| Compound | Symmetry | System | experiment | Method | Remark | V/N [A^3/atom] |
|---|---|---|---|---|---|---|
| Mg14AgSb | P-6m2 | - | - | DFT-PBEsol | - | 21.7 |
| FeIr3Ni2 | P3m1 | - | - | DFT-PBEsol | - | 12.4 |
| SnSSe | P6_3mc | at 1 GPa | - | r2SCAN+D3(BJ) | - | 23.4 |
| In6GaSb | P-6m2 | - | - | PET-OMAD-S (machine-learned potential) | - | 25.2 |
| Fe3TlSe3 | P6_3/m | NM calculation | - | DFT-PBE | - | 20.2 |
| KYS2 | R-3m | at 3 GPa | KYS2 (R-3m) at ambient pressure: volume 25.54 Å³/atom (293 K, diffraction) | RPBE | - | 25.5 |
| Hf3ZrTi2N6 | P-1 | under biaxial strain of +0.8% in the (001) plane | - | PET-OMat-S (machine-learned potential) | - | 11.2 |
| HgCd3S2Se2 | P3m1 | +2% biaxial strain in the (0001) plane | - | DFT-PBEsol | - | 27.2 |
| ordered In0.5Sc0.5N | P3m1 | - | - | SevenNet-l3i5 (machine-learned potential) | - | 15.0 |
| GdCuGa4 | Cmcm | - | - | PBE+U | - | 18.3 |
| ordered Sn0.75Ge0.25O2 | C2/m | -3% [100] uniaxial strain | - | DFT-PBE | - | 11.7 |
| aluminum chloride | C2/m | under biaxial strain of +2.4% in the (001) plane | unstrained AlCl3 (C2/m): volume 22.09 Å³/atom (diffraction) | PBE+D3(BJ) | - | 23.4 |
| MgSnO2 | P4mm | - | - | vdW-DF-cx | - | 17.5 |
| rock-salt scandium monosulfide | Fm-3m | under biaxial strain of -1% in the (001) plane | unstrained ScS (Fm-3m): volume 17.23 Å³/atom (diffraction) | MACE-MPA-0 (machine-learned potential) | - | 17.3 |
| NbTi3O8 | C2/m | +0.75% biaxial strain in the (001) plane | - | DFT-PBE | - | 11.1 |
| ordered Mg0.5Zn0.5Te | P3m1 | under biaxial strain of +2.4% in the (0001) plane | - | CHGNet 0.3.0 (machine-learned potential) | - | 32.5 |
| Cs2LiInCl6 | P4/mmm | - | Cs2LiInCl6 (R-3m): volume 28.02 Å³/atom (diffraction) | DFT-PBEsol | - | 28.0 |
| ordered NdAl0.5Ga0.5O3 | R-3 | at 15 GPa | - | PET-OMat-S (machine-learned potential) | - | 10.6 |
| PbCO4 | P4/nbm | - | - | MACE-MPA-0 (machine-learned potential) | - | 12.4 |
| CsKSe | F-43m | - | - | PET-OMAD-S+D3(BJ) (machine-learned potential) | - | 40.2 |
| ordered GeS1.25Se0.75 | P3m1 | - | - | PBE+D3(BJ) | - | 20.4 |
| Al2InGaO6 | P-3m1 | +0.8% biaxial strain in the (0001) plane | - | MACE-MPA-0 (machine-learned potential) | - | 10.6 |
| LaZnSn | Ima2 | +1.6% [010] uniaxial strain | - | PET-MAD-S 1.6 (machine-learned potential) | doubtful: it relaxed to a cell whose proportions differ from the given one's by over 8% | 26.5 |
| ScGaAlN3 | P3m1 | - | - | PET-MAD-S 1.6 (machine-learned potential) | - | 9.6 |
| ordered Ba0.5Sr0.5TiO3 | P4/mmm | under biaxial strain of -1.5% in the (110) plane | - | MACE-MPA-0+D3(BJ) (machine-learned potential) | - | 12.2 |
| Zr3Si3N8 | R3 | under biaxial strain of -3% in the (0001) plane | - | DFT-PBEsol | - | 11.2 |
| Ga2PN | P-4m2 | at 4 GPa | - | PBE+D4 | - | 15.1 |
| CoPt2Ni | Cm | -1% [100] uniaxial strain | - | PET-OMat-S (machine-learned potential) | - | 13.3 |
| bcc vanadium | - | - | volume 13.72 Å³/atom (diffraction) | MACE-MPA-0 (machine-learned potential) | - | 13.2 |
| Ti2MoCN2 | P-3m1 | +0.8% [1-100] uniaxial strain | - | MACE-MPA-0 (machine-learned potential) | - | 10.0 |
| TaNb3Se8 | P3m1 | - | - | PBE+D3(BJ) | - | 20.7 |
| ordered SnSe0.25S0.75 | Pm-3m | - | - | PET-MAD-S 1.6 (machine-learned potential) | - | 25.4 |